Simulation summary

compound  space group  case  method  remark  result  experimental value
Al2Li2TeO7  R32, rhombohedral  -  HSE06  -  calculated band gap 3.58 eV  -
Ac2CeO4S  R-3m, rhombohedral  -  r2SCAN+U  -  volume 18.7 Å³/atom  -
Ta5Si2Sb(110)  I4/mcm, tetragonal  -  r2SCAN+rVV10  -  surface energy 2.41 J/m2  -
Ru: the Ru(0001) surface with 1 B and 2 C added, structure 238d8f  -  -  Ours   (PBEsol)  -  energy from the start 0.09 eV  -
VLi2CsO4  Imm2, orthorhombic  -  r2SCAN  -  calculated least direct gap 4.16 eV  -
La6O10  P-1, triclinic  -  r2SCAN  -  density 6.12 g/cm³; cohesive energy 6.71 eV/atom  -
TbFe2Si2  I4/mmm  (001) surface, another cut, no spin  r2SCAN  -  surface energy 1.80 J/m2  -
Sb2O3  Pccn  -  HSE06  -  calculated least direct gap 3.19 eV  optical gap = 3.32 eV (taking the transition as direct, at an unstated temperature, by diffuse reflectance, on a powder)
tetragonal TcCsO4  -  -  r2SCAN  -  volume 21.3 Å³/atom  -
LiReO2F4  P-421m  -  r2SCAN+rVV10  -  volume 11.8 Å³/atom  -
LAU-framework SiGeO4 with 2 –CF2– linkages  -  -  Ours   (PBE-D4)  -  refractive index 1.525; static permittivity 4.21; density 2.59 g/cm³  -
Rh3SrB2  P6/mmm, hexagonal  -  PBE  -  magnetic moment 0.00 μB/atom  -
Na2ZnCl4  Fd-3m  -  r2SCAN+rVV10  -  formation energy -1.83 eV/atom  -
BaNiP  Pnma  -  r2SCAN  -  formation energy -0.96 eV/atom  -
675 °C-annealed MoS2 with a WS2 content of 30% and tantalum doping of 10^20.7 cm⁻³ (growth conditions: 800 °C, anion share 1, 10^−4 bar hydrogen)  -  -  Ours   (r2SCAN)  hydrogen from H2 or its compound with the anion, whichever gives it the lower chemical potential; an upper limit  log10 of the compensating charge per cm³ 12  -
SiHFBr2  -  -  VASP (vdW-DF2)  -  lattice energy 54.1 kJ/mol; molar volume 75.6 cm³/mol; density 2.75 g/cm³  -
ZnTl2Se2  P-4m2, tetragonal  -  HSE06+D3  -  formation energy -0.48 eV/atom  -
SnNi2Co2Y4  Immm, orthorhombic  hydrogen at an interstitial site  r2SCAN  -  binding energy of one added H atom 0.78 eV; volume that one added H atom takes up 3.2 Å³; change of the cell's net moment with one H atom added 0.19 μB  -
Al12Ga20In4N36 doped with mercury  -  -  HSE06 with charge correction, and PBE+U band edges corrected to HSE06  -  luminescence energy 2.17 eV  -
Sc2CBr2  P-3m1, trigonal  -  optB86b-vdW  -  formation energy -1.39 eV/atom  -
PdAuTe2  P4/mmm  face: (0 0 1)  r2SCAN+rVV10, with faces that a learned potential relaxed and DFT didn't  -  formation energy of a 5 nm particle, from slabs that a learned potential relaxed and DFT didn't 0.021 eV per atom  -
cubic Laves phase Mg2La  -  -  r2SCAN  -  density 3.67 g/cm³; energy above competing phases -7 meV/atom; cohesive energy 2.60 eV/atom; states at Fermi level 0.74 per eV per atom  density = 3.677 g/cm³
[Cu(2-aminopyrazine)(pyrazine)(SiF6)]  -  -  r2SCAN-D4 geometry with van der Waals radii  -  free diameter at the neck 2.91 Å  -
ordered MoSe0.5S1.5  P3m1, trigonal  -  r2SCAN+D4  -  volume 18.8 Å³/atom  -
half-Heusler BiNiY  -  -  HSE06  -  calculated least direct gap 1.24 eV  -
Al5AuS8  F-43m, cubic  -  HSE06  -  calculated band gap 2.09 eV  -
wurtzite-stannite SnHgAg2S4  -  -  r2SCAN+rVV10  -  magnetic moment 0.00 μB/atom  -
UBiO  P4/nmm, tetragonal  -  r2SCAN  -  density 11.93 g/cm³; energy above competing phases 92 meV/atom; cohesive energy 5.46 eV/atom; states at Fermi level 0.64 per eV per atom  -
GaRb3Te3  C2/m, monoclinic  -  HSE06  -  calculated least direct gap 2.57 eV  -
CuSr  R-3m, rhombohedral  -  r2SCAN  -  volume 31.2 Å³/atom  -
Ca2Li2O3  R-3m, rhombohedral  -  r2SCAN  -  formation energy -2.67 eV/atom  -
Ni4NdSr2  R-3m, rhombohedral  -  r2SCAN  4f levels left out  calculated band gap 0.00 eV  -